DFT results

crystal, symmetry, theory, volume [Å³ per atom], measured
Zn₄RbP₃, P4/mmm, PBE, 21, "volume 20.74 Å³/atom (200 K, diffraction)"
YGa, I41/amd, PBE, 24, YGa (Cmcm): volume 23.79 Å³/atom (diffraction)
Cs2LiMnH6, P-3m1, r2SCAN, 16, -
CrCoF₆, R3̄, PBE, 12, -
Os₅W₃Ti₄Si₆, C2, PBE, 14, -
SnSe, P2₁3, PBE, 34, SnSe (Fm-3m): volume 27.27 Å³/atom (diffraction)
FeY₂Ge₆, Amm2, r2SCAN, 20, -
MnNa₂OF₄, P4/m, r2SCAN+U, 13, -
NdLi₄Te₃, R3̄m, r2SCAN, 25, -
orthorhombic MnLaO₃, -, r2SCAN+rVV10, 12, volume 12.12 Å³/atom (diffraction)
OsZr₅C₃, P4/nmm, r2SCAN, 15, -
half-Heusler SnAuMg, -, PBE, 23, volume 21.95 Å³/atom (diffraction)